PbCu6O2(SeO3)2Cl5 (C2/m): calculated and measured properties

Density: calculated: r2SCAN+U+rVV10 4.7 g/cm³; r2SCAN+U 4.54 g/cm³; r2SCAN+rVV10 4.71 g/cm³ | experiment: 4.606 g/cm³ (allochalcoselite, monoclinic, calculated from X-ray cell)
Volume: calculated: r2SCAN+U 17.49 Å³/atom; r2SCAN+rVV10 16.85 Å³/atom; r2SCAN+U+rVV10 16.9 Å³/atom | experiment: 17.23 Å³/atom (293 K, diffraction); 17.23 Å³/atom (diffraction)